DFT results

## AlCuPt [P-3m1]
HSE06 hybrid DFT results
electronic density of states near the Fermi level (within about 0.4 eV): 0.277 states/eV per atom

## alpha-AuTi, zirconium replacing gold (Zr_Au), 1-in-16 replacement
DFT-LDA results
electronic density of states near the Fermi level (within about 0.4 eV): 0.770 states/eV per atom

## AlAs2B3NP [Amm2]
GFN1-xTB (tight binding) results
aggregate compressional wave velocity VP: 7.790 km s⁻¹
polycrystalline transverse sound velocity: 4.575 km s⁻¹
Debye temperature from elastic wave velocities: 649.2 K

## AgCu8Sn3 [C2], neutral silver on the tin site (Ag_Sn) (next to 12 Cu), 48-atom supercell, referenced to the pure elements
PET-MAD-S 1.6 (machine-learned potential) results
E_form: 0.07 eV

## (0 1 0) Cd2SeTe2Zn surface [Cm], 8.8 Å thick
DFT-LDA results
computed band gap: 1.55 eV

## Au4InGa2 [R-3m]
DFT (PBEsol) results
remark: doubtful: the cell is unstable against strain in DFT
elastic stiffness c11: 91.81 GPa
elastic stiffness c12: 111.5 GPa
elastic stiffness c13: 87.23 GPa
elastic stiffness c33: 117.8 GPa
elastic stiffness c44: 16.94 GPa

## (1 1 0) Sn4Sr3Zn2 surface [C2/m], 8.7 Å thick
r2SCAN+D3(BJ)-ATM results
computed band gap: 0.00 eV

## (11-20) Al2Sc surface [P6/mmm], 11.1 Å thick
DFT (PBEsol) results
remark: doubtful
electronic density of states near the Fermi level (within about 0.2 eV): 0.564 states/eV per atom

## (1 1 0) Cu2GeHgSe2Te2 surface [Fmm2], 11.9 Å thick
r2SCAN+SOC results
remark: doubtful: it includes the strain energy of another functional's geometry
surface energy σ: 0.45 J/m2

## (11-20) AlCu7 surface [R-3m], 6.4 Å thick
SOGGA results
remark: doubtful: it includes the strain energy of another functional's geometry
surface energy σ: 1.78 J/m2

## ZrTi3N4 [I4/mmm], (100) surface, 10.8 Å film
DFT (PBEsol) results
electronic density of states near the Fermi level (within about 0.2 eV): 0.412 states/eV per atom

## Ba2O4V [I4/mmm]
DFT-LDA results
mean atomic volume: 14.1 Å3/atom

## BiO5SrV [P-1], fluorine replacing oxygen (F_O) (site 3 of 5), 1-in-20 replacement
HSE06 hybrid DFT results
substitution energy: -0.54 eV

## La2Sc, film with its surfaces parallel to the (110) planes, approx. thickness 10 Å, Ag instead of the outermost La
HSE06 hybrid DFT results
computed band gap: 0.00 eV

## ZrPtGe [P63mc], Sn substituting for Ge, 1 in 12
HSE06 hybrid DFT results
electronic density of states near the Fermi level (within about 0.4 eV): 0.205 states/eV per atom

## Mn5Si3-type Zr5Si3 [P63/mcm], Cu substituting for Si, 1 in 12
r2SCAN+rVV10 results
electronic density of states near the Fermi level (within about 0.4 eV): 0.546 states/eV per atom

## Cu4Pt3 [R3], zinc replacing platinum (Zn_Pt), with 16.7% zinc
rev-vdW-DF2 results
electronic density of states near the Fermi level (within about 0.4 eV): 0.465 states/eV per atom

## Ti5Pd [Cmmm]
SG4 results
remark: doubtful: it includes the strain energy of another functional's geometry
formation enthalpy: -0.18 eV per atom

## Al4GaPSb4 [Cm], neutral aluminum vacancy defect (Vac_Al) (next to 1 P and 3 Sb), 30-atom supercell, referenced to the pure elements
DFT (PBEsol) results
remark: doubtful
E_form: 2.76 eV

## Cu2MnSiS4 [Pmn21], neutral Mn vacancy, 32-atom cell
PBEsol+DMFT results
max. long-lived d moment (PM state): 4.750 Bohr magnetons
maximum equal-time d-shell moment: 4.778 Bohr magnetons

## (0001) hafnium disilicide surface [P6222], 11.3 Å thick
PET-OMAD-S (machine-learned potential) results
surface energy σ: 1.90 J/m2

## Cs2TaF2Br4 [C2/m], neutral F vacancy, 36-atom cell, from the pure elements
DFT (PBEsol) results
E_form: 5.82 eV

## (1 0 0) F5K2NaOTi surface [I4mm], 11.7 Å thick
HSE06 hybrid DFT results
surface energy σ: 0.39 J/m2

## RuCuAl4, (100) film, about 12 Å thick, with In for the outermost Al
HISS results
workfunction: 4.16 eV

## (0 1 0) lithium platinate surface [C2/m], 9.0 Å thick
DFT (PBEsol) results
workfunction: 5.24 eV

## Cs2Ni3S4 [P63/mmc], bromine replacing sulfur (Br_S) (site 1 of 2), 1-in-16 replacement
MS0 results
net magnetic moment of the simulation cell (spin only): 1 Bohr magnetons
largest atomic spin magnetic moment: 0.312 Bohr magnetons

## (1 0 1) palladium monosulfide surface [P42/mmc], 12.1 Å thick
TASK results
computed band gap: 0.39 eV
measured: bulk PdS (P42/m): optical gap 1.6 eV (at an unstated temperature)

## GaAlNP [P3m1], (11-20) surface, 3.5 Å film
PBEsol+D3(BJ) results
remark: doubtful: it includes the strain energy of another functional's geometry
surface energy σ: 0.83 J/m2

## La4Te7 [Cmm2]
DFT-LDA results
electronic density of states near the Fermi level (within about 0.4 eV): 0.147 states/eV per atom

## (1 1 0) orthorhombic platinum monosilicide surface, 4.5 Å thick
HISS results
workfunction: 5.17 eV
measured: PtSi (Pnma): work function 5.4 eV (300 K)

## Ge4VW [C2/m]
DFT-LDA results
remark: doubtful: it includes the strain energy of another functional's geometry
formation enthalpy: -0.13 eV per atom

## AlBMn [C2/m]
DFT (PBEsol) results
formation enthalpy: -0.35 eV per atom